Calculated properties

DFT (r2SCAN) predicts that tetragonal manganese nickel nitride (MnNiN2) (space group I-42d) has an average volume per atom of 9.7 Å³ per atom.
PET-OMat-S (machine-learned potential) predicts that half-Heusler ErNiSb (space group F-43m) has an average volume per atom of 20.9 Å³ per atom. Measurements on it find a volume of 20.55 Å³/atom (diffraction).
DFT (r2SCAN) predicts that tetragonal rubidium hafnium sulfide (Rb4HfS4) (space group I-42m) has an average volume per atom of 45.0 Å³ per atom.
DFT (LDA) gives trigonal rubidium sodium cobalt hydride (Rb2NaCoH6) (space group P-3m1) an average volume per atom of 15.4 Å³ per atom.
hybrid DFT (HSE06) predicts that Ti3SbO2 (space group P-3m1) (at 3 GPa) has an average volume per atom of 12.4 Å³ per atom.
PET-OMat-S (machine-learned potential) gives NbMo2SiC4 (space group P3m1) (P3m1 order with 10% unlike pairs) an average volume per atom of 12.6 Å³ per atom.
SOGGA gives tetragonal FeCo8 intermetallic (space group I4/mmm) an average volume per atom of 10.4 Å³ per atom.
SevenNet-0 (machine-learned potential) gives tetragonal Hg4Ag5 intermetallic (space group I4/mmm) an average volume per atom of 20.4 Å³ per atom.